Computed values

According to PBEsol, Hf2PdAu3 [P4mm] has an average volume per atom of 17 Å³ per atom. At the PET-OMat-S (machine-learned potential) level, Pt2B [P63/mmc] shows an average volume per atom of 13 Å³ per atom. According to r²SCAN, CrZn8 [I4/mmm] has an average volume per atom of 14 Å³ per atom. At the PET-OMat-S (machine-learned potential) level, CdZn2P2 [C2/m] shows an average volume per atom of 19 Å³ per atom. At the vdW-DF-cx level, VRuRh4 [P2/m] shows an average volume per atom of 14 Å³ per atom. According to rev-vdW-DF2, Ga2PbBr6 [R3] has an average volume per atom of 33 Å³ per atom. According to HSE06, Ag2CdSiSeTe3 [Cm] has an average volume per atom of 30 Å³ per atom. According to PET-OMat-S (machine-learned potential), TiNiCuAl [F-43m] has an average volume per atom of 13 Å³ per atom. According to r²SCAN, SmCoSb2 [P4/nmm] has an average volume per atom of 24 Å³ per atom. As measured, Li3NbO4 (C2/m) has a volume of 9.48 Å³/atom (300 K, diffraction). According to SevenNet-0 (machine-learned potential), Li3NbO4 [Pmn21] has an average volume per atom of 12 Å³ per atom. According to r²SCAN, Pt7Ni4 [P-1] (remark: doubtful) has an average volume per atom of 14 Å³ per atom. At the r²SCAN level, GaBAl6N4As4 [P1] shows an average volume per atom of 15 Å³ per atom.